{"formula": "Ir2Co4AlGa5", "sg": "I4/mmm", "xc": "PBEsol", "magnetic moment per atom [μ_B/atom]": 0.08}
{"formula": "WRuCoNi", "sg": "Pmmm", "case": "+2% biaxial strain in the (001) plane", "xc": "OFR2", "magnetic moment per atom [μ_B/atom]": 0.22}
{"formula": "Ni2PbO4", "sg": "Fd-3m", "xc": "PBEsol", "magnetic moment per atom [μ_B/atom]": 0.29}
{"formula": "ZrVP", "sg": "P-62m", "case": "with the lattice vectors of ZrMoP", "xc": "r2SCAN", "magnetic moment per atom [μ_B/atom]": 0.48}
{"formula": "Mn2CoIn", "sg": "P4mm", "measured": "Mn2CoIn (F-43m): saturation moment per atom 0.475 μB (polycrystal, 5 K, SQUID)", "xc": "PBEsol+SOC", "magnetic moment per atom [μ_B/atom]": 1.91}
{"formula": "YMnCo4", "sg": "F-43m", "xc": "PBEsol", "magnetic moment per atom [μ_B/atom]": 1.56}
{"formula": "Co3N", "sg": "P6322", "case": "+1.5% uniaxial strain along [0001], other dimensions held", "xc": "rMGGAC", "magnetic moment per atom [μ_B/atom]": 1.18}
{"formula": "LaPdMnGe2", "sg": "I-4m2", "xc": "HSE06", "magnetic moment per atom [μ_B/atom]": 0.89}
{"formula": "AgCoP", "sg": "P4/nmm", "xc": "r2SCAN", "magnetic moment per atom [μ_B/atom]": 0.21}
{"formula": "Rb2FeRuO6", "sg": "R3m", "xc": "rMS-RPBEl", "magnetic moment per atom [μ_B/atom]": 0.17}
{"formula": "Fe4BiAs", "sg": "Imma", "xc": "PBEsol+SOC", "magnetic moment per atom [μ_B/atom]": 1.67}
{"formula": "InGaAlVAs4", "sg": "Pm", "case": "uniaxial [100] strain of +2.4%, laterally clamped", "xc": "HSE06", "magnetic moment per atom [μ_B/atom]": 0.25}